Q: What does r²SCAN+rVV10 give for TlBiP2Se6 (space group P21/c, #14)?
A: The computed band gap is 1.43 eV.
As measured, it has a band gap of 1.27 eV (powder, 295 K, diffuse reflectance).

Task: estimate the r²SCAN result for Co5Ni3Al18 (space group Cm).
Answer: average interband ε_2 from 800 to 2500 nm 21.6, volume-normalized absorption cross-section of a small spherical particle in water, averaged over λ = 700–1350 nm 5.15 μm² per μm³ and volume-normalized absorption cross-section of a small spherical particle in water, averaged over λ = 400–700 nm 10.1 μm² per μm³

Task: estimate the r²SCAN result for PbDy2O2 (space group I4/mmm, #139).
Answer: formation energy per atom -2.84 eV per atom

Task: estimate the PBE0 result for hexagonal Li2O2 (space group P63/mmc).
Answer: computed min. direct gap 5.46 eV, mass density 2.38 g/cc and energy relative to the most stable decomposition products -5 meV per atom
Experimentally, Li2O2 (P63/mmc) has an optical gap of 3.0 eV (powder, 295 K, UV/Vis diffuse reflectance) and a density of 2.297 g/cm³.

Task: estimate the r²SCAN+rVV10 result for CuZn2AlSe4 (space group I-42m, #121).
Answer: net spin moment 0.00 Bohr magnetons per atom

Q: What does Boltzmann equation in r²SCAN, with Mg's mass set to 112.4 give for Mg2SnSiP4 (space group I-4, #82) (temperature: 300, mass of: Mg, mass: 112.4)?
A: The coherence fraction κ_C/(κ_P + κ_C) at 300 K from r2SCAN BTE calculations with one element's mass modified is 0.35 %, the Γ_4ph/Γ_total of heat-carrying phonons at 300 K (r2SCAN, BTE, mass of one element changed) is 7.6 %, the mean free path above which phonons carry half of the heat at 300 K (Boltzmann transport equation, r²SCAN, altered mass for one element) is 334.6 nm, the a-axis lattice thermal conductivity κ_lat at 300 K with mass substitution on one element (r2SCAN, phonon BTE) is 15.01 W/(m K), the phonon thermal conductivity along the b axis at T = 300 K from r²SCAN Boltzmann transport calculations with the mass of one atomic species modified is 15.01 W/(m K) and the κ_L along c at 300 K (r2SCAN BTE, mass of one atomic species changed) is 14.59 W/(m K).

Task: estimate the HSE06 result for Mg2SeS (space group P-4m2, #115).
Answer: volume 24.5 Å3/atom

Task: estimate the the bands' velocities (r²SCAN, with PBEsol's spin-orbit correction) result for Zr5SiSb3 (space group P63/mcm, #193).
Answer: bare plasma frequency from the r2SCAN functional, after any correction for spin-orbit effects 2.47 eV

Q: What does PBEsol, from the optical spectrum give for La2InSb4 (space group P-4m2) (wavelength: 555, thickness: 200)?
A: The Drude plasma frequency is 3.95 eV.

Task: estimate the r²SCAN, quasi-harmonic to first order result for Ti5Si4 (space group P41212, #92).
Answer: direction-averaged linear expansion coefficient α_L(300 K) computed with the r2SCAN functional 8.1 10⁻⁶/K, linear thermal expansivity α averaged from 300 K to 1000 K using the r2SCAN meta-GGA 9.1 10⁻⁶/K, r2SCAN Grüneisen parameter γ at 300 K 1.50 and r2SCAN thermal pressure coefficient at 300 K 3.57 MPa/K

Q: What does r²SCAN+rVV10 give for CuPt-ordered GaAlAs2?
A: The mass density is 4.52 g/cc, the energy relative to the most stable decomposition products is 3 meV per atom and the cohesive energy (E_coh) is 3.75 eV per atom.

Q: What does LDA give for Ta4N5 (space group I4/m, #87)?
A: The formation energy per atom is -1.48 eV per atom.

Q: What does r²SCAN+rVV10 give for Zn4Te3Se (space group P-43m, #215)?
A: The mass density is 5.63 g/cc, the energy relative to the most stable decomposition products is 18 meV per atom and the cohesive energy (E_coh) is 2.71 eV per atom.

Task: estimate the r²SCAN+rVV10 result for WTe3O12 (space group P-1, #2).
Answer: aa component of the lattice thermal conductivity tensor at 300 K (BTE with r2SCAN force constants) 33.55 W/(m K), κ_L along b at 300 K (r2SCAN, phonon BTE) 39.56 W/(m K), κ_L,c(300 K) from DFT (r2SCAN) + phonon BTE 33.36 W/(m K), thermal-conductivity-weighted median phonon mean free path at 300 K from r2SCAN BTE calculations 66.6 nm, average lattice thermal conductivity κ_L at 300 K without isotope scattering (Boltzmann transport equation, r2SCAN) 36.03 W/(m K) and four-phonon (4ph) share of scattering among the phonons responsible for heat transport at 300 K from the Peierls–Boltzmann equation in r2SCAN 3.0 %

Q: What does r²SCAN give for Sc3AgGa2 (space group P-3m1, #164)?
A: The bulk modulus B is 87 GPa.

Task: estimate the an independent-particle absorption spectrum (r²SCAN, shifted to HSE06's gap) result for orthorhombic Ba2SiO4 (space group Pnma) (gap: HSE06, wavelength: 589, thickness: 500).
Answer: computed optical absorption edge minus bandgap 0.28 eV, refractive index at a wavelength of 589 nm 1.82 and birefringence at 589 nm 0.024
Experimentally, it has a refractive index of 1.83 (at 589 nm, greatest principal value).